## Cd4YPO4 (P4/mmm)
DFT-LDA results
B0: 110 GPa

## B1 InN, constrained to the HfN lattice
DFT (PBE) results
remark: doubtful
B0: 265 GPa
observed: unstrained InN (rocksalt, Fm-3m): bulk modulus 170 GPa

## NbAs (I41md)
DFT (PBEsol) results
B0: 178 GPa
observed: bulk modulus 180 GPa (tetragonal, high-pressure XRD)

## cubic perovskite SnPbO3
DFT (PBE) results
B0: 133 GPa

## CPb3 (Pm)
PET-OMAD-S (machine-learned potential) results
B0: 20 GPa

## Ni2Pt5CoFe2 (P4mm)
EAM (force field) results
B0: 216 GPa

## MnTiCa2O6 (P4/mmm)
PET-OMat-S (machine-learned potential) results
remark: not the ground state
B0: 156 GPa

## TiVMoSi6 (P2)
PET-MAD-S 1.6 (machine-learned potential) results
B0: 170 GPa

## Ni2GeSi (P21)
PET-OMat-S (machine-learned potential) results
B0: 144 GPa

## NbTaNa2O6 (P4/mmm)
DFT (PBEsol) results
B0: 201 GPa

## SnGe3TeSe3 (Pm)
rVV10 results
B0: 27 GPa

## GaAlYN3 (P3m1)
PET-OMAD-S (machine-learned potential) results
B0: 200 GPa

## L12 Ru3Nb, at p = 7.5 GPa
DFT (PBEsol) results
B0: 327 GPa

## B1 ZnS
DFT (PBE) results
B0: 87 GPa
observed: bulk modulus 103.6 GPa (6-coordinate, high-pressure phase)

## V2O5 (P-1)
PET-OMAD-S+D3(BJ) (machine-learned potential) results
B0: 73 GPa
observed: V2O5 (Pmmn): bulk modulus 50 GPa

## HgCoZr4 (I422)
MACE-MPA-0 (machine-learned potential) results
B0: 113 GPa

## hexagonal VSi2
MACE-MPA-0 (machine-learned potential) results
B0: 225 GPa
observed: bulk modulus 167.2 GPa (single crystal, Hill average of measured single-crystal elastic constants)

## HgCdSe2 (P-4m2)
PBE+D3 results
B0: 49 GPa

## TiCoCuAl (P4mm)
DFT (PBEsol) results
B0: 160 GPa

## HfWCN (P4/mmm)
DFT (PBEsol) results
B0: 320 GPa

## PtCoMoTi (F-43m)
PET-OMat-S (machine-learned potential) results
remark: not the ground state
B0: 195 GPa

## Ru2FeBi (Fm-3m)
DFT (PBE) results
B0: 170 GPa

## Hg5S3SeTe (R3m)
Stillinger-Weber (force field) results
B0: 58 GPa

## α-ZrSi (Pnma)
DFT (PBEsol) results
B0: 152 GPa